Calculated properties

Within VASP (PBE, rigid bands), H|Ge1Si1|Cl at −1.5% strain with 16.5×10¹² holes per cm² is found to have a Stark shift of the band gap of 45 meV.
the Hg impurity in 900-nm-thick Ga19In17N36 with a doping concentration of 1 × 10¹⁷ cm⁻³ was studied in HSE06 with charge correction, band edges from PBE+U corrected to HSE06, where its transition level referenced to the VBM equals 0.7621 eV.
The (310) surface of TiW4As4 (space group I4/m) was studied in r2SCAN, where its vacuum work function equals 4.54 eV.
layered perovskite K2MgF4 was studied in HSE06, where its theoretical Eg equals 8.83 eV.
Within r2SCAN, TmNiIn (space group P-62m) is found to have an E_form of -0.56 eV per atom.
Within r2SCAN+rVV10, CeRhSb (space group P63/mmc) is found to have a maximum magnetic moment on an individual atom of 0.82 μ_B, a μ0M of 0.00 T, an absolute DOS spin polarization at EF of 0.0 % and an energy of the lowest non-ferromagnetic order relative to the ferromagnetic state of -11 meV per magnetic atom.
Tl3SbO4 (space group P2/c) was studied in r2SCAN+rVV10, where its E_form equals -1.09 eV per atom.
A neutral Ge vacancy in Li2CdGeSe4 (space group I-4) was studied in r2SCAN+rVV10, where its change in total supercell magnetisation on introducing a vacancy equals 0.00 μ_B.
Within PBE, CaAu (space group Pnma) is found to have an E_form of -0.82 eV per atom.
Br–Si–NH–Si–F dimers at +2% strain was studied in r2SCAN ΔSCF with a full core hole, where its Si 2p core-level shift of the right atom equals 1.42 eV.
FeAl (space group P4/mmm) was studied in r2SCAN, where its magnetic moment equals 0.00 μ_B/atom.
hexagonal CsCdBr3 was studied in HSE06, where its theoretical Eg equals 4.12 eV. As measured, CsCdBr3 (P63/mmc) has an optical gap of 4.1 eV (experimental value quoted from earlier work).
Within PBE, Mg2Nb3Si3 (space group P63/mcm) is found to have a cell volume per atom of 16.4 Å3/atom.
TiBH (space group R-3m) was studied in r2SCAN, where its ρ_calc equals 4.23 g/cm³, its energy above the lowest-energy combination of other phases equals 13 meV per atom, its E_coh equals 5.22 eV per atom and its total density of states (TDOS) at EF equals 0.17 per eV per atom.
Rb2TiF6 (space group P-3m1) was studied in r2SCAN+rVV10, where its cell volume per atom equals 15.5 Å3/atom.
Within VASP (PBEsol with hybrid band edges), GaAs grown at 900 °C (anion share 0) with Ge at a doping level of 10^18.5 cm⁻³ is found to have a log10 of the hole concentration in cm⁻³ of 18.28, a log₁₀ of the charge carried by compensating defects in e per cm³ of 16.76, a base-10 logarithm of the equilibrium solubility in cm⁻³ of 20.25 and a dopant supersaturation of -0.543 eV.
Ba3ZrO5 (space group I4/mcm) was studied in r2SCAN, where its magnetic moment equals 0.00 μ_B/atom.
Within PET-MAD, on a structure that it relaxed and DFT didn't, LaIr2B2(1 1 1) surface (space group Fddd) is found to have a carbon adatom adsorption energy Ead predicted by an ML potential on its own relaxed structure of 1.94 eV.
Pt2SnSb(0 0 1) surface (space group Pmmn) was studied in RPBE, where its ΔE_ads(CH3) at the RPBE level equals 0.97 eV.
Interstitial H in Cs2PdF4 (space group I4/mmm) was studied in r2SCAN+rVV10, against HSE06's band edges, where its depth of the hydrogen interstitial donor level below the conduction band edge equals 2.07 eV, its defect acceptor level above the valence band edge equals 3.53 eV and its energy separation between the deepest defect level and the nearest band edge equals 2.07 eV.
NiOsIr2 (space group I-4m2) was studied in r2SCAN, where its magnetic moment equals 0.18 μ_B/atom.
Within r2SCAN, Rb2CdF4 (space group I4/mmm) is found to have an effective mass of electrons of 0.53 m_0.
Within r2SCAN+rVV10, Cs3BiTe4 (space group P1) is found to have a cell volume per atom of 45.0 Å3/atom.
Within PBE, Pa3As(2 2 1) surface (space group Pm-3m) is found to have a surface energy σ of 1.54 J m⁻².